[PBE] LiNiP3O9 (R3): largest spin moment on one atom = 1.619 μB
[RPBE] FePtNi2 (Pmma), +2.4% uniaxial strain along [100]: density of states within about 0.2 eV of the Fermi level = 0.719 states/eV per atom, spin polarisation near the Fermi level = -56.13 %, largest spin moment on one atom = 3.005 μB
[GLLB-SC] HfSn3O8 (Cmmm): computed smallest direct gap = 4.171 eV
[PBE] RbNbF3 (Pm-3m), at 8 GPa: volume = 15.2 Å³ per atom
[PET-OMat-S (machine-learned potential)] ordered CoS0.5Se0.5 (P4mm) (remark: doubtful: it includes the strain energy of another functional's geometry): formation energy = -0.35 eV per atom
[PBE] TiNbAl4 (F222): magnetic moment = 0.08 μB per atom
[r2SCAN] Al2ScN3 (P3m1), on the lattice of Al2GaN3: lowest optical phonon at the zone centre (negative if imaginary) = 61.03 cm⁻¹, mean electronic relative permittivity = 5.013, long-wavelength refractive index (mean over directions) = 2.239, birefringence (extraordinary less ordinary index) = -0.031
[LDA] TaNb3N4 (P3m1): volume = 10.4 Å³ per atom
[PBE] ordered AlAs0.5P0.5 (R-3m): resistivity times mean free path, ρλ (mean over directions) = 14.26 10⁻¹⁶ Ω m², resistivity times mean free path, ρλ (in the basal plane) = 13.32 10⁻¹⁶ Ω m², resistivity times mean free path, ρλ (along c) = 16.62 10⁻¹⁶ Ω m², Poisson's ratio (Hill average) = 0.277, longitudinal speed of sound in a polycrystal = 6.392 km/s, transverse speed of sound in a polycrystal = 3.553 km/s
[PBEsol] Pb2TiSnO6 (P4/mmm), at 15 GPa: lattice constant a = 3.913 Å, lattice constant c = 7.784 Å, density = 9.434 g/cm³, mean distance to the nearest neighbour = 2.084 Å, shortest distance from Ti to its first shell of neighbours = 1.878 Å, longest distance from Ti to its first shell of neighbours = 1.956 Å
[PW91] Zr2Si (I4/mcm): computed band gap = 0.00 eV; vs experimental value: band gap 0 eV (tetragonal, metallic, no gap)
[HSE06] ReO3-type WO3, +2% biaxial strain in the (001) plane: computed smallest direct gap = 2.497 eV; vs experimental value: unstrained WO3 (P21/c): smallest direct gap 3.5 eV (direct optical gap, photoelectrochemical)
[PBEsol] Au3In3N2Bi2 (P4mm): volume = 20.6 Å³ per atom
[r2SCAN] bcc Mo, at 2 GPa: volume = 15.6 Å³ per atom; vs experimental value: Mo (Im-3m) at ambient pressure: volume 15.57 Å³/atom (diffraction)
[MACE-MPA-0 (machine-learned potential)] orthorhombic PtSi (Pnma), -2.25% biaxial strain in the (010) plane: volume = 14.9 Å³ per atom; vs experimental value: unstrained PtSi (Pnma): volume 14.95 Å³/atom (diffraction)
[rigid-ion Morse (force field)] ordered CaZr0.5Ti0.5O3 (I4/m) (remark: without LO-TO splitting): highest zone-center phonon = 934 cm⁻¹
[B3LYP] Tl2SiBrI5 (I4mm): computed band gap = 0.98 eV
[PBE+U] Gd3Co6Sn5 (Immm): formation energy = -0.32 eV per atom
[RPBE] TaCrP8 (C2), +1% biaxial strain in the (001) plane: density of states within about 0.2 eV of the Fermi level = 0.259 states/eV per atom
[PBE] nickeline (NiAs), at 10 GPa: density of states within about 0.2 eV of the Fermi level = 0.531 states/eV per atom, mean Fermi velocity = 5.652 10⁵ m/s, Drude plasma energy (mean over directions) = 6.629 eV, Drude plasma energy (in the basal plane) = 6.591 eV, Drude plasma energy (along c) = 6.704 eV, resistivity times mean free path, ρλ (mean over directions) = 8.284 10⁻¹⁶ Ω m²
[PBE] In5GaP6 (Cm), on the lattice of In5GaAs6: computed band gap = 0.00 eV
[LDA] Na3PS4 (P-42_1c): lattice constant a = 6.762 Å, lattice constant c = 6.884 Å, density = 2.408 g/cm³, mean distance to the nearest neighbour = 2.325 Å, shortest distance from Na to its first shell of neighbours = 2.751 Å, longest distance from Na to its first shell of neighbours = 2.936 Å; vs experimental value: a = 6.959, c = 7.083 Å (300 K, diffraction); Na3PS4 (cubic, I-43m): density 2.2 g/cm³ (approximate value)
[MACE-MPA-0 (machine-learned potential)] AuCuSnBi (P3m1): shear modulus (Hill average) = 17.60 GPa, Young's modulus (Hill average) = 48.67 GPa, elastic constant C11 = 88.85 GPa, elastic constant C12 = 62.71 GPa, elastic constant C13 = 52.90 GPa, elastic constant C33 = 106.3 GPa
[r2SCAN] gamma′-TaCo3, at 5 GPa: density of states at the Fermi level = 0.626 states/eV per atom, mean Fermi velocity = 3.264 10⁵ m/s